Simulation summary

alpha-Fe2O3 (R-3c), +3% biaxial strain in the (0001) plane by DFT-r2SCAN (remark: doubtful: the run may have ended in a false, metastable or unconverged electronic or spin state) => hole mass (harmonic mean over directions) 2.157 m_e, largest spin moment on one atom 4.022 μB [observed: unstrained Fe2O3 (α, corundum, R-3c): ordered moment = 5 μB (for Fe, approximate, neutron diffraction)]
c-boron nitride, (111) plane strained biaxially by -1.5% by DFT-PBE => volume 6 Å³ per atom [observed: unstrained BN (F-43m): volume = 5.91 Å³/atom (diffraction)]
CdHgSSe (P3m1, #156), uniaxial strain ε = +0.8% along [0001] by Stillinger-Weber (force field) (remark: without LO-TO splitting) => top optical phonon 343 cm⁻¹
Li₅PS₄Cl₂ (Amm2, #38), uniaxial strain ε = +0.75% along [010] by DFT-r2SCAN => longest distance from Li to its first shell of neighbours 2.703 Å